Computed values

## wurtzite copper hydride
LDA results
volume per atom: 7.5 Å3/atom
observed: volume 8.36 Å³/atom (diffraction)

## KAlTe2 (P4_2/m), (001) biaxial strain, ε = -1.5%
r2SCAN results
volume per atom: 47.3 Å3/atom

## Pt4SiGe3 (Pmm2)
PBEsol results
volume per atom: 19.6 Å3/atom

## GeC (P3m1), -1% biaxial strain in the (0001) plane
r²SCAN+rVV10 results
volume per atom: 12.5 Å3/atom

## YTaO4 (P21)
SevenNet-l3i5 (machine-learned potential) results
volume per atom: 12.3 Å3/atom
observed: YTaO4 (P2/c): volume 12.22 Å³/atom (diffraction)

## Pb3Hg2Sn3S8 (Cm)
PET-OMAD-S (machine-learned potential) results
volume per atom: 23.6 Å3/atom

## Ge3Si6C (Imm2)
r2SCAN results
volume per atom: 18.7 Å3/atom

## orthorhombic molybdenum hexafluoride, uniaxial strain ε = +0.75% along [001]
rev-vdW-DF2 results
volume per atom: 14.7 Å3/atom
observed: unstrained MoF6 (Pnma): volume 14.84 Å³/atom (diffraction)

## RhGe (rhodium germanide) (F-43m)
SevenNet-l3i5 (machine-learned potential) results
volume per atom: 20.1 Å3/atom
observed: RhGe (Pnma): volume 15.01 Å³/atom (diffraction)

## Ca3Mg (Cmcm), uniaxial strain ε = +1.5% along [001]
PBEsol results
volume per atom: 36.3 Å3/atom

## SrAuAs (P-6m2)
r2SCAN results
volume per atom: 25.0 Å3/atom

## Li2BaCd2Ge2 (R-3m), +2% uniaxial strain along [1-100]
CHGNet 0.3.0 (machine-learned potential) results
volume per atom: 23.8 Å3/atom